Computed values

Compound, Symmetry, Case, Theory, Remark, Result, measured
PbSnCa6NF, F-43m, -, HSE06 hybrid DFT, -, formation energy from the elements -1.3 eV/atom, -
Be2Cd3Te5, I-4m2, -, DFT (PBEsol), -, formation energy from the elements -0.3 eV/atom, -
Cu3Mg2Ca, P4/mmm, -, r2SCAN+SOC, -, density of states N(E) averaged over approximately E_F ± 0.2 eV 0.385 states/eV per atom, -
CuRuMoW, Pmm2, -, HSE06 hybrid DFT, -, bulk elastic modulus 279 GPa, -
BaLa2Ga3, P4/mmm, on the lattice of CaLa2Ga3, HSE06 hybrid DFT, -, density of states N(E) averaged over approximately E_F ± 0.2 eV 0.503 states/eV per atom, -
ZnMg5O6, P-3m1, "+2.25% biaxial strain in the (0001) plane, other dimensions held", HSE06+BSE, -, ground-state direct-exciton binding energy 0.634 eV; BSE refractive index at 589 nm 1.918, -
cadmium gallate, Fd-3m, on the lattice of ZnGa2O4, HSE06 hybrid DFT, -, computed E_g 4.1 eV, "unstrained CdGa2O4 (Fd-3m): band gap 3.5 eV (powder, diffuse reflectance)"
ordered ZrTe0.5Se0.5, Imma, -, PET-OMat-S (machine-learned potential), doubtful: it includes the strain energy of another functional's geometry, ZrTe–ZrSe mixing energy (P4/nmm endmembers as reference) 12.04 meV atom⁻¹, -
ZnCuIr2, P4mm, +1.5% uniaxial strain along [100], optB88-vdW, -, "density of states N(E) averaged over approximately E_F ± 0.2 eV 0.793 states/eV per atom; average Fermi velocity 3.349 10⁵ m/s; E_strain 2.470 meV atom⁻¹; uniaxial stress (+ tensile, − compressive) 3.398 GPa", -
AcLaLi4K2As4, C2/m, -, PET-MAD-S 1.6 (machine-learned potential), -, bulk elastic modulus 32 GPa, -
AgZnPd6Fe4, I4/mmm, -, LDA (VWN), -, density of states N(E) averaged over approximately E_F ± 0.4 eV 0.741 states/eV per atom; spin polarization near E_F -53.25 %; maximum local spin moment 2.988 μ_B, -
HfAgIn, P63/mmc, on the lattice of HfPdIn, r2SCAN meta-GGA, -, room-temperature resistivity 23 μΩ-cm, -
Rh3PtSr2, R-3m, -, DFT (PBEsol), -, density of states N(E) averaged over approximately E_F ± 0.2 eV 0.902 states/eV per atom; Hill shear modulus 55.46 GPa; E_Hill 145.6 GPa; elastic stiffness c11 200.0 GPa; elastic stiffness c12 103.1 GPa; elastic stiffness c13 83.75 GPa, -
Y2Ge, R-3m, -, DFT-LDA, -, V/N 28 A^3/atom, -
B2AsSb, R3m, +1.5% uniaxial strain along [1-100], r2SCAN meta-GGA, without LO-TO splitting, top zone-centre optical mode 672 cm⁻¹, -
ZnNiRuHf, Pmmm, -, DFT (PBEsol), -, V/N 14 A^3/atom, -
Fe2LaGe2, I4/mmm, -, HSEsol, -, density of states N(E) averaged over approximately E_F ± 0.2 eV 0.305 states/eV per atom, -
Al7Cu, Fm-3m, -, EAM (force field), -, V/N 16 A^3/atom, -
MgSe2, Pnnm, on the lattice of MgTe2, DFT (PBEsol), doubtful, total (electronic + ionic) dielectric constant 29, -
HgCa4O5, I4/m, on the lattice of Cd4HgO5, r2SCAN meta-GGA, without LO-TO splitting, top zone-centre optical mode 421 cm⁻¹, -
Mg4Nb2Pd3Au3, I4/mmm, -, r2SCAN-L, doubtful: the cell and its end members may not have kept one structure, Mg2NbPd3–Mg2NbAu3 mixing energy (P4/mmm endmembers as reference) 6.435 meV atom⁻¹, -
1T-hafnium disulphide, -, -, DD-PBE0, -, computed E_g 1.7 eV, "band gap 2.02 eV (300 K, transmittance and thermoreflectance)"
In2AuIr, Fm-3m, -, BEEF-vdW, without LO-TO splitting, top zone-centre optical mode 134 cm⁻¹, -
Al2GaBP4, P3m1, -, SevenNet-0+D3(BJ) (machine-learned potential), -, V/N 18 A^3/atom, -